DFT results

C2H9N4O4As in Cc
functional: PET-MAD-S 1.6+D3(BJ) (machine-learned potential)
average volume per atom: 9.1 Å^3/atom

CeZnIn in P6₃/mmc, under biaxial strain of +0.75% in the (112̄0) plane
functional: SevenNet-0 (machine-learned potential)
average volume per atom: 23.6 Å^3/atom

PbSnZnSe3 in P3m1
functional: PBEsol
average volume per atom: 24.2 Å^3/atom

BaHfV2O8 in P-3m1
functional: vdW-DF-C09
average volume per atom: 16.4 Å^3/atom

ordered AlP₀.₆₂₅As₀.₃₇₅ in Pm
functional: GFN1-xTB (tight binding)
average volume per atom: 21.4 Å^3/atom

K2TiN2 in P-3m1, -1.2% biaxial strain in the (0001) plane
functional: r2SCAN+rVV10
average volume per atom: 17.8 Å^3/atom

MnFe3 in Pmma
functional: MEAM (force field)
average volume per atom: 11.8 Å^3/atom

Ru2VO6 in P42/mnm
functional: HISS
average volume per atom: 9.9 Å^3/atom

VCo₂ in Immm
functional: r²SCAN
remark: doubtful
average volume per atom: 11.4 Å^3/atom

AlBi₂Se₄ in R3̄m
functional: r2SCAN+rVV10
average volume per atom: 25.1 Å^3/atom

CsCl-type lead(II) selenide, at 4 GPa
functional: HSE06
average volume per atom: 24.7 Å^3/atom
observed: PbSe (Fm-3m) at ambient pressure: volume 28.45 Å³/atom (120 K, diffraction)

SrCaIrAuIn₄ in P1
functional: PET-MAD-S 1.6 (machine-learned potential)
average volume per atom: 23.9 Å^3/atom

Pb₅S₂Se₂Te in C2/m, uniaxial strain ε = -1.5% along [010]
functional: r²SCAN
average volume per atom: 29.1 Å^3/atom

orthorhombic perovskite strontium zirconium oxide in Pnma, uniaxial strain ε = +1.2% along [100]
functional: r²SCAN
average volume per atom: 14.0 Å^3/atom
observed: unstrained SrZrO3 (Pnma): volume 13.79 Å³/atom (diffraction)

Zr3Ru2Pt in P4/mmm, +3% biaxial strain in the (001) plane
functional: r²SCAN
average volume per atom: 18.0 Å^3/atom

C₁₆H₂₂Br₆F₂N₂Sn in P1̄
functional: rVV10
average volume per atom: 12.3 Å^3/atom
observed: volume 12.91 Å³/atom (296 K, diffraction)